Simulation summary

Crystal	Space group	Case	Functional	Remark	Maximum zone-center phonon frequency (no LO-TO splitting) [cm-1]	expt.
Ba3Sc2S6	I4/mmm, tetragonal	-	PET-OMat-S (machine-learned potential)	without LO-TO splitting	397	-
1T-TaTe2	P-3m1, trigonal	-	vdW-DF-C09	without LO-TO splitting	217	-
Ca4N2ClI	P-6m2, hexagonal	-3% uniaxial strain along [11-20], other dimensions held	DFT (r2SCAN)	without LO-TO splitting	513	-
HgCN2	P21/c	-2.4% uniaxial strain along [001]	rVV10	without LO-TO splitting	2029	-
GeRu2O6	P-31m, trigonal	-	DFT (PBEsol)	without LO-TO splitting	751	-
MnGa	Cmcm, orthorhombic	-	hybrid DFT (HSE06)	without LO-TO splitting	217	-
scrutinyite-type SnO2	-	+1.6% biaxial strain in the (001) plane	DFT (PBEsol)	without LO-TO splitting	691	unstrained SnO2 (rutile, P42/mnm): highest zone-centre phonon 776 cm⁻¹ (B2g Raman)
SiO2	Ibam, orthorhombic	-	r²SCAN+D3(BJ)	without LO-TO splitting	1239	SiO2 (rutile (stishovite), P42/mnm): highest zone-centre phonon 967 cm⁻¹ (Raman scattering)
KNaMg2Ge4O10F2	C2/m, monoclinic	on the lattice of KNaMg2Si4O10F2	DFT (PBEsol)	without LO-TO splitting	911	-
Hg2SSe	P-4m2	on the lattice of Cd2SSe	DFT (LDA)	without LO-TO splitting	271	-
BaLa2Zn2	Cmmm, orthorhombic	-	DFT (PBEsol)	without LO-TO splitting	186	-
GeSe2	C222_1, orthorhombic	on the lattice of SiSe2	DFT (r2SCAN)	without LO-TO splitting	306	-